Simulation summary

Crystal; Symmetry; Functional; Bulk elastic modulus [GPa]; experiment
Pa3Tc2RuSn3; P-62m; r2SCAN meta-GGA; 153; -
MoCoB; Pnma; r2SCAN meta-GGA; 329; -
Zr2Ta3C4O; R-3m; r2SCAN meta-GGA; 276; -
stannite Cu2ZnGeS4; I-42m; r2SCAN meta-GGA; 83; -
Ca4PbTe5; R-3m; r2SCAN+rVV10; 42; -
WMo3Re4; Pm; r2SCAN meta-GGA; 326; -
TiWSi4; F222; r2SCAN meta-GGA; 181; -
YTc2; Pnma; r2SCAN meta-GGA; 156; -
ScAlO3; C2/m; r2SCAN meta-GGA; 170; ScAlO3 (Pnma): bulk modulus 218 GPa (isothermal equation of state from diffraction to 5.2 GPa)
RbGaS2; C2/c; r2SCAN meta-GGA; 32; -
InSbS; Pnma; r2SCAN+rVV10; 20; -
KTlIn2Te4; I422; r2SCAN+rVV10; 25; -
Li2CrTi9N12; Cmmm; r2SCAN meta-GGA; 256; -
CoTiNb2O8; C2; r2SCAN+U; 172; -
NbIr2B2; Imm2; r2SCAN meta-GGA; 299; -
Pd2Cu5Be5; P4/nmm; DFT (PBEsol); 168; -
Cr2GaB; P6_3/mmc; r2SCAN meta-GGA; 149; -
Hf7TiO16; F-43m; DFT (PBEsol); 234; -
Fe2AlB2; Cmmm; r2SCAN meta-GGA; 231; bulk modulus 162.4 GPa (298 K, mechanical resonance)
Pt2VO6; C2/m; r2SCAN+U; 185; -
Fr2Si4O9; C2/m; r2SCAN meta-GGA; 26; -
monoclinic SiAs; -; r2SCAN+rVV10; 33; -
InSbTe3; R3m; r2SCAN+rVV10; 27; -
Na3BiSe3; P2_13; r2SCAN meta-GGA; 22; -